ordered Zn0.6Hg0.4Te (R3m), at the lattice parameters of Cd3Hg2Te5
functional: DFT-r2SCAN
remark: without LO-TO splitting
top zone-centre optical mode: 165 1/cm

Nb5Cr (Cmmm)
functional: PET-OMat-S (machine-learned potential)
lowest zone-centre optic mode frequency (negative when imaginary): 117.2 1/cm

CaSc2HfO6 (R-3)
functional: DFT-PBEsol
low-frequency dielectric constant: 15.8

CsRb2Au3Bi2 (R-3m)
functional: optPBE-vdW
ΔEf: -0.45 eV atom⁻¹

Hg2Mg3S3Te2 (R3m)
functional: DFT-r2SCAN
ΔEf: -0.89 eV atom⁻¹

NbAs (niobium arsenide) (I41md), +1.2% isotropic strain within the (100) plane
functional: SOGGA11
remark: without LO-TO splitting
top zone-centre optical mode: 253 1/cm
experimental value: NbAs (I41md): highest zone-centre phonon 268 cm⁻¹ (at room temperature, by Raman spectroscopy, on a single crystal)

RhAl3S6 (R-3)
functional: DD-PBE0
calculated energy band gap: 1.73 eV

BiSb3Te6 (Cm)
functional: MACE-MPA-0+D3(BJ) (machine-learned potential)
mean atomic volume: 32.9 Å³ per atom

GeSnO (P3m1)
functional: DFT-HSE06
remark: doubtful: it includes the strain energy of another functional's geometry
ΔEf: -0.25 eV atom⁻¹

Ta (Im-3m), -1.5% biaxial strain in the (111) plane, other dimensions held
functional: MS-B86bl
density of states within about 0.2 eV of the Fermi energy: 1.287 states/eV per atom
average band velocity magnitude at EF: 6.286 10⁵ m/s
direction-averaged Drude plasma frequency: 9.445 eV
ħω_p,ab: 9.443 eV
c-axis Drude plasma frequency: 9.448 eV
(ρλ)_avg over directions: 4.003 10⁻¹⁶ Ω m²
experimental value: unstrained Ta (Im-3m): plasma energy 7.2 eV (295 K, Drude fit)

β-gallium oxide, -1% isotropic strain within the (001) plane
functional: DFT (LDA)
strain energy Es: 2.172 meV atom⁻¹
average in-plane normal stress (+ tensile, − compressive): -3.292 GPa

Ca2AgIn (Fm-3m)
functional: DFT-PBEsol
mean atomic volume: 25.8 Å³ per atom

Fe2Pd (Fd-3m)
functional: PET-OMat-S (machine-learned potential)
ΔEf: 0.02 eV atom⁻¹

Ti2InSb3 (P-4m2)
functional: DFT-PBEsol
ΔEf: -0.31 eV atom⁻¹

Zn4HgSeTe4 (I-4)
functional: DFT-r2SCAN
orientationally averaged effective hole mass (harmonic average): 0.218 m_e

HfTi2Ru (P4/mmm)
functional: DFT-r2SCAN
density of states within about 0.2 eV of the Fermi energy: 1.025 states/eV per atom
average band velocity magnitude at EF: 3.132 10⁵ m/s
direction-averaged Drude plasma frequency: 4.450 eV
ħω_p,ab: 4.778 eV
c-axis Drude plasma frequency: 3.709 eV
(ρλ)_avg over directions: 9.734 10⁻¹⁶ Ω m²

Ge2C (I-4m2)
functional: rSCAN
density of states within about 0.2 eV of the Fermi energy: 0.027 states/eV per atom

In5GaP6 (P31m)
functional: DFT-PBEsol
second-order elastic constant C13: 37.09 GPa
second-order elastic constant C33: 138.1 GPa
second-order elastic constant C44: 28.41 GPa
νH: 0.287
empirical Vickers hardness estimate: 5.177 GPa
longitudinal wave velocity of the polycrystalline aggregate: 4.942 km s⁻¹

PdO2F2 (P-1)
functional: GW (G0W0 from r2SCAN)
calculated energy band gap: 2.39 eV

V5Ge (Cmmm)
functional: DFT-r2SCAN
density of states within about 0.2 eV of the Fermi energy: 0.817 states/eV per atom
direction-averaged Drude plasma frequency: 3.162 eV
(ρλ)_avg over directions: 14.96 10⁻¹⁶ Ω m²

FeAs2O (Pmc21), -3.6% axial strain along [100] at fixed cross-section
functional: HSE06+D3(BJ)
net magnetic moment μ: 0.00 μ_B/atom

PbO2 (lead dioxide) (C2/m)
functional: DFT-HSE06
remark: doubtful: it includes the strain energy of another functional's geometry
ΔEf: -0.70 eV atom⁻¹
experimental value: PbO2 (P42/mnm): formation enthalpy -276.65 kJ/mol (298 K)

CuPS3 (P42/mnm)
functional: DD-r2SCANH
calculated minimum direct band gap: 2.558 eV
experimental value: band gap 2.2 eV (298 K, UV-vis diffuse reflectance)

Pt4AlGe3 (Pm)
functional: DFT-r2SCAN
mean atomic volume: 16.1 Å³ per atom

Zr4Fe2Pd2Bi3Sb (C2)
functional: PET-OMat-S (machine-learned potential)
lowest zone-centre optic mode frequency (negative when imaginary): 77.85 1/cm

HfSn2GeO8 (C2/m)
functional: DFT-r2SCAN
mass per unit volume: 7.433 g/cm³
average nearest-neighbor distance ⟨dNN⟩: 1.967 Å
lattice constant a: 9.310 Å
b-axis lattice constant: 6.283 Å
unit cell dimension c: 4.709 Å
conventional unit cell angle β: 90.15 degrees

BGa2As2Sb (P3m1)
functional: DFT-r2SCAN
ΔEf: -0.16 eV atom⁻¹

Cu2ZnAl2Se5 (Cm)
functional: DFT-PBEsol
ΔEf: -0.60 eV atom⁻¹

CdSnO3 (cadmium metastannate) (C2/m)
functional: rVV10
ΔEf: -1.48 eV atom⁻¹

RbNaTeBr6 (P312)
functional: PET-MAD-S 1.6 (machine-learned potential)
second-order elastic constant C44: 5.14 GPa
νH: 0.346
longitudinal wave velocity of the polycrystalline aggregate: 2.008 km s⁻¹
vt (polycrystal): 0.974 km s⁻¹
Debye temperature (elastic): 95.90 K

YSc2In2N5 (R-3m), -2.25% (0001) biaxial strain, out-of-plane dimension fixed
functional: DFT-HSE06
calculated minimum direct band gap: 2.890 eV

Mo3In (P4/mmm)
functional: DFT-PBEsol
second-order elastic constant C13: 149.6 GPa
second-order elastic constant C33: 219.7 GPa
second-order elastic constant C44: 104.6 GPa
direction-averaged Drude plasma frequency: 3.629 eV
ħω_p,ab: 3.959 eV
c-axis Drude plasma frequency: 2.858 eV